Calculated properties

## Ni3PtGe4 [P2_1/m]
PBE results
volume per atom: 14.6 Å³ per atom

## MoSnS4 [Cm], uniaxial [010] strain of +0.8%
LDA results
volume per atom: 19.0 Å³ per atom

## SnIn [Cmme], -3% biaxial strain parallel to (100)
PBE results
volume per atom: 27.6 Å³ per atom

## quartz (SiO2) [P3_221], uniaxial [1-100] strain of +1.5%
Tersoff (force field) results
volume per atom: 13.8 Å³ per atom
measured: unstrained SiO2 (P3121): volume 12.62 Å³/atom (diffraction)

## Pt3PdGeSi3 [Pm], +1.5% biaxial strain in the (100) plane
vdW-DF2 results
volume per atom: 17.9 Å³ per atom

## Ga3InS4 [P3m1], +1% biaxial strain parallel to (0001)
rev-vdW-DF2 results
volume per atom: 23.3 Å³ per atom

## LaSbSc2O6 [R32], 12 GPa
r²SCAN results
volume per atom: 12.3 Å³ per atom

## beta-TiPt
EAM (force field) results
volume per atom: 16.7 Å³ per atom
measured: volume 16.26 Å³/atom (diffraction)

## HfTi3CN3 [Amm2], +1.5% biaxial strain parallel to (100)
vdW-DF-C09 results
volume per atom: 10.4 Å³ per atom

## zircon-type VTmO4, uniaxial [110] strain of +1%
PET-OMat-S (machine-learned potential) results
volume per atom: 13.3 Å³ per atom
measured: unstrained VTmO4 (I41/amd): volume 12.66 Å³/atom (diffraction)

## Pb2ScKO6 [Amm2], 10 GPa
PET-MAD-S 1.6 (machine-learned potential) results
volume per atom: 14.0 Å³ per atom

## LaRh3B [Pm-3m]
MACE-MPA-0 (machine-learned potential) results
volume per atom: 15.7 Å³ per atom
measured: volume 15.42 Å³/atom (diffraction)

## Cr2Ti3N5 [C2/m], +1.6% biaxial strain parallel to (010)
MACE-MPA-0 (machine-learned potential) results
volume per atom: 9.2 Å³ per atom

## SnHf3O8 [Amm2]
PBEsol results
volume per atom: 11.0 Å³ per atom

## Ga2Er [P6/mmm]
PBEsol results
volume per atom: 19.4 Å³ per atom
measured: volume 20.26 Å³/atom (diffraction)

## Ga5CoSc [P4/mmm]
PBE results
volume per atom: 16.3 Å³ per atom

## Si5CGe4 [R3m], uniaxial [0001] strain of -1%
GFN1-xTB (tight binding) results
volume per atom: 20.5 Å³ per atom

## T′-La2PdO4 [I4/mmm], at 4 GPa
r²SCAN results
volume per atom: 14.4 Å³ per atom
measured: La2PdO4 (I4/mmm) at ambient pressure: volume 14.82 Å³/atom (diffraction)

## Ca2NH [P-3m1]
SevenNet-0+D3(BJ) (machine-learned potential) results
volume per atom: 15.9 Å³ per atom
measured: Ca2NH (Fd-3m): volume 16.28 Å³/atom (293 K, diffraction)

## ZnPb3Te4 [R-3m]
MACE-MPA-0 (machine-learned potential) results
volume per atom: 32.2 Å³ per atom

## ZrS3 [P2_1/m], +2% biaxial strain parallel to (001)
GFN1-xTB (tight binding) results
remark: doubtful: it relaxed to a cell whose proportions differ from the given one's by over 8%
volume per atom: 19.3 Å³ per atom

## CuSr2O2Br2 [I4/mmm], uniaxial [001] strain of +2.25%
r²SCAN+D3(BJ) results
volume per atom: 19.8 Å³ per atom
measured: unstrained CuSr2O2Br2 (I4/mmm): volume 19.50 Å³/atom (diffraction)

## Ge3Si13 [Cm], -1.6% biaxial strain parallel to (001)
PBE results
volume per atom: 20.6 Å³ per atom

## Ga3InSb4 [R3m], 4 GPa
vdW-DF-C09 results
volume per atom: 28.6 Å³ per atom